Computed values

| Crystal | Symmetry | System | Method | Electron work function [eV] | experimental value |
|---|---|---|---|---|---|
| orthorhombic Mo4CH2 (010) surface | Pbam, orthorhombic | - | DFT (r2SCAN) | 4.02 | - |
| tetragonal CrSi2 (chromium disilicide) | I4/mmm, tetragonal | (001) facet, NSP calculation | DFT-PBEsol | 4.42 | CrSi2 (C40, P6222): work function 3.9 eV |
| hexagonal Y2PtAs2 (10-14) surface | P63/mmc, hexagonal | - | DFT (r2SCAN) | 3.71 | - |
| orthorhombic Y6Rh5Cu (111) surface | Cmmm, orthorhombic | - | DFT (r2SCAN) | 3.07 | - |
| orthorhombic ScNiSi2 (111) surface | Cmcm, orthorhombic | NSP calculation | DFT (r2SCAN) | 4.23 | - |
| MnP-type IrSi | Pnma | (010) surface | DFT (r2SCAN) | 4.93 | IrSi (Pnma): work function 5.08 eV (photoemission in UHV) |
| BiSb | R-3m | (0001) surface | r2SCAN+D4 | 3.70 | - |
| cubic Fe3ZnN (310) surface | Pm-3m, cubic | - | DFT (r2SCAN) | 4.13 | - |
| tetragonal FeNi4 (231) surface | I4/m, tetragonal | - | DFT (r2SCAN) | 4.52 | FeNi4 (Fm-3m): work function 5 eV |
| trigonal CaTi2CN2 (01-12) surface | P-3m1, trigonal | - | DFT (r2SCAN) | 3.22 | - |
| orthorhombic CoAs2 (cobalt diarsenide) | Pnnm, orthorhombic | (001) facet, NSP calculation | DFT (r2SCAN) | 4.71 | - |
| trigonal Ti5FeSb6 (01-16) surface | P-3m1, trigonal | - | DFT (r2SCAN) | 4.19 | - |
| C11b molybdenum disilicide (110) surface | - | - | DFT (r2SCAN) | 4.09 | MoSi2 (I4/mmm): work function 4.73 eV |
| Ta24Os5Au3 | C222 | (011) surface | DFT (r2SCAN) | 4.12 | - |
| YPtSn | Pnma | (112) surface | DFT (r2SCAN) | 3.95 | - |
| monoclinic Ti2CrCoAs2 (100) surface | P21/m, monoclinic | - | r2SCAN+rVV10 | 3.33 | - |
| orthorhombic ZnSn2Sb2 (013) surface | Imma, orthorhombic | - | r2SCAN+rVV10 | 4.63 | - |
| tetragonal Zr3TaW2TcNiC4 (110) surface | P4mm, tetragonal | NSP calculation | DFT-PBEsol | 4.15 | - |
| hexagonal TiHg2 (11-22) surface | P6/mmm, hexagonal | - | r2SCAN+D4 | 3.91 | - |
| tetragonal ScCoPd2 (212) surface | P4/mmm, tetragonal | - | DFT-PBEsol | 4.15 | - |
| trigonal SnGeTe3 (10-13) surface | P-31m, trigonal | - | r2SCAN+rVV10 | 5.01 | - |
| hexagonal Zr2Mn3Ge (10-10) surface | P63/mmc, hexagonal | - | DFT (r2SCAN) | 3.84 | - |
| monoclinic Cd4TlBiAs4 (101) surface | P2/m, monoclinic | - | r2SCAN+rVV10 | 4.19 | - |
| hexagonal Fe2CoSb3 (21-30) surface | P63/mmc, hexagonal | - | DFT (r2SCAN) | 4.31 | - |